First-principles data

2H-silicon carbide (space group P63mc), Au_Si, doped with 6.25% gold
functional: DFT-r2SCAN
calculated width of the largest electronic gap close to EF: 1.571 eV
calculated energy gap between occupied and unoccupied states: 0.264 eV
experiment: undoped SiC (2H, P63mc): band gap 3.2 eV

La4Ti3O12 (space group R-3)
functional: r2SCAN+rVV10
calculated width of the largest electronic gap close to EF: 3.499 eV
calculated energy gap between occupied and unoccupied states: 3.499 eV
experiment: band gap 3.95 eV (powder, diffuse reflectance onset)

YCu2BiO2Se2 (space group P4mm), S_Se (site 1 of 2), 1 out of 8
functional: DFT-HSE06
calculated width of the largest electronic gap close to EF: 1.429 eV
calculated energy gap between occupied and unoccupied states: 1.429 eV

scandium oxyiodide (ScOI), S_O (site 2 of 2) in a sheet, 1 out of 8
functional: DFT-r2SCAN
calculated width of the largest electronic gap close to EF: 2.287 eV
calculated energy gap between occupied and unoccupied states: 2.287 eV

tetragonal strontium titanate
functional: RS-DDH
calculated width of the largest electronic gap close to EF: 3.569 eV
calculated energy gap between occupied and unoccupied states: 3.569 eV
experiment: band gap 3.22 eV (perovskite, single crystal, 8 K, photoluminescence)

GaAl2N3 (space group C2/m)
functional: DFT-PBEsol
calculated width of the largest electronic gap close to EF: 2.766 eV
calculated energy gap between occupied and unoccupied states: 2.766 eV
experiment: GaAl2N3 (alloy, P63mc): band gap 4.87 eV (film, optical transmittance and reflectance)

Na2ZrTeO6 (space group R-3), Ta_Zr, 1 out of 4
functional: MGGAC
calculated width of the largest electronic gap close to EF: 3.333 eV
calculated energy gap between occupied and unoccupied states: 0.000 eV

zircon scandium vanadate, Zn_V, 1 out of 6
functional: DFT-r2SCAN
calculated width of the largest electronic gap close to EF: 2.168 eV
calculated energy gap between occupied and unoccupied states: 0.000 eV
experiment: undoped ScVO4 (I41/amd): optical gap 3.49 eV (77 K, lowest band of the luminescence excitation spectrum)

BaTl2Cr2O8 (space group R-3m), neutral O interstitial, 26-atom cell
functional: OFR2
calculated width of the largest electronic gap close to EF: 1.333 eV
calculated energy gap between occupied and unoccupied states: 0.508 eV

K2PbSSe (space group P-1), Sb_Se, 1 out of 6
functional: HISS
calculated width of the largest electronic gap close to EF: 0.825 eV
calculated energy gap between occupied and unoccupied states: 0.628 eV
total magnetization of the cell: 1 Bohr magnetons
maximum site-projected spin moment: 0.411 Bohr magnetons

LiNbO3-type magnesium titanate (space group R3c)
functional: GW (G₀W₀@HSE06)
calculated width of the largest electronic gap close to EF: 6.122 eV
calculated energy gap between occupied and unoccupied states: 6.122 eV
experiment: MgTiO3 (geikielite, R-3): band gap 3.7 eV

gadolinium fluorosulfide (GdSF) (space group P4/nmm), neutral F_i, cell size N_atoms = 24
functional: Hartree-Fock
remark: doubtful: the result may owe much to the strain of another method's geometry
calculated width of the largest electronic gap close to EF: 4.827 eV
calculated energy gap between occupied and unoccupied states: 4.827 eV
experiment: undoped GdSF (P4/nmm): band gap 2.53 eV (optical absorption edge)

MgSc2VO6 (space group P1), neutral O vacancy (site 1 of 6), 30-atom cell
functional: PBEsol0
calculated width of the largest electronic gap close to EF: 2.849 eV
calculated energy gap between occupied and unoccupied states: 2.849 eV
total magnetization of the cell: 5 Bohr magnetons
maximum site-projected spin moment: 1.599 Bohr magnetons

HP2-silicon disulfide (space group P21/c), Ge_Si (site 1 of 3), 1 out of 12
functional: HSE12s
calculated width of the largest electronic gap close to EF: 3.773 eV
calculated energy gap between occupied and unoccupied states: 3.773 eV

Y15RuO24 (space group R-3)
functional: DFT-HSE06
remark: doubtful
calculated width of the largest electronic gap close to EF: 2.477 eV

Sn3S5Se, two-dimensional (2D) nanosheet
functional: HISS
calculated width of the largest electronic gap close to EF: 2.568 eV
calculated energy gap between occupied and unoccupied states: 2.568 eV

stannite Cu2ZnSiTe4 (space group I-42m)
functional: SCAN0
calculated width of the largest electronic gap close to EF: 2.025 eV
calculated energy gap between occupied and unoccupied states: 2.025 eV
experiment: band gap 1.47 eV (tetragonal)

BeAg2SnSe4 (space group I-4)
functional: DD-RSH-CAM
calculated width of the largest electronic gap close to EF: 1.725 eV
calculated energy gap between occupied and unoccupied states: 1.725 eV

calcium metaborate (CaB2O4) (space group P1), neutral V_B (3-fold site), cell size N_atoms = 28
functional: DFT-PBEsol
remark: doubtful
calculated width of the largest electronic gap close to EF: 2.689 eV

MgZn3Se3Te (space group P3m1), Sb_Te, 1 out of 4
functional: HSEsol
remark: doubtful
calculated width of the largest electronic gap close to EF: 0.782 eV
total magnetization of the cell: 0.000 Bohr magnetons
maximum site-projected spin moment: 0.000 Bohr magnetons

Ga2AlN3 (space group Pm), Mg_Al (site 2 of 2), 1 out of 8
functional: HSE12
remark: doubtful: the moment doesn't fit the electron count, so bands are partly filled on this k-mesh
calculated width of the largest electronic gap close to EF: 3.573 eV
calculated energy gap between occupied and unoccupied states: 0.000 eV
total magnetization of the cell: 0.750 Bohr magnetons
maximum site-projected spin moment: 0.195 Bohr magnetons
experiment: Ga2AlN3 (alloy, P63mc): band gap 4.09 eV (film, photoluminescence peak)

InGa6P2As5 (space group Cm), neutral V_Ga (site 1 of 6), cell size N_atoms = 28
functional: PBEsol+D3(BJ)
calculated width of the largest electronic gap close to EF: 0.385 eV
calculated energy gap between occupied and unoccupied states: 0.000 eV

orthorhombic zinc silicon nitride (space group Pna21), Te_Zn, 1 out of 8
functional: DFT-HSE06
calculated width of the largest electronic gap close to EF: 2.252 eV
calculated energy gap between occupied and unoccupied states: 2.252 eV

tetragonal yttrium oxychloride (space group P4/nmm)
functional: DFT-PBEsol
calculated width of the largest electronic gap close to EF: 4.856 eV
calculated energy gap between occupied and unoccupied states: 4.856 eV

SrPdF4 (space group I4/mcm), Pb_Sr, 1 out of 4
functional: DFT-HSE06
remark: doubtful
calculated width of the largest electronic gap close to EF: 3.635 eV

GeSe (space group Cm), neutral Se vacancy (4-fold site), 30-atom cell
functional: LC-ωPBE
calculated width of the largest electronic gap close to EF: 4.631 eV
calculated energy gap between occupied and unoccupied states: 4.631 eV
experiment: undoped GeSe (orthorhombic, Pnma): band gap 1.16 eV

IrPS3Se (space group P-1)
functional: HSE06+D3(BJ)
calculated width of the largest electronic gap close to EF: 2.319 eV
calculated energy gap between occupied and unoccupied states: 2.319 eV

Cd4ZnSe4Te (space group Cm), neutral V_Se (site 2 of 4), cell size N_atoms = 30
functional: DFT-PBEsol
calculated width of the largest electronic gap close to EF: 0.960 eV
calculated energy gap between occupied and unoccupied states: 0.960 eV

KLaO2 (space group P63/mmc), Au_K, 1 out of 8
functional: DFT-PBEsol
calculated width of the largest electronic gap close to EF: 3.355 eV
calculated energy gap between occupied and unoccupied states: 3.355 eV

dicalcium aluminate (Ca2Al2O5) (space group Ima2), Se_Al (4-fold site), 1 out of 8
functional: DD-RSH-CAM
calculated width of the largest electronic gap close to EF: 3.873 eV
calculated energy gap between occupied and unoccupied states: 3.873 eV
total magnetization of the cell: 1 Bohr magnetons
maximum site-projected spin moment: 0.448 Bohr magnetons

tantalum dioxyfluoride (TaO2F) (space group Imma), neutral V_Ta, cell size N_atoms = 32
functional: DFT-HSE06
calculated width of the largest electronic gap close to EF: 2.483 eV
calculated energy gap between occupied and unoccupied states: 0.033 eV
total magnetization of the cell: 3 Bohr magnetons
maximum site-projected spin moment: 0.642 Bohr magnetons
experiment: undoped TaO2F (Pm-3m): optical gap 4.1 eV (powder, diffuse reflectance)

BiTeO4 (space group C2), Sn_Bi (site 3 of 3), 1 out of 4
functional: DFT-HSE06
remark: doubtful
calculated width of the largest electronic gap close to EF: 1.392 eV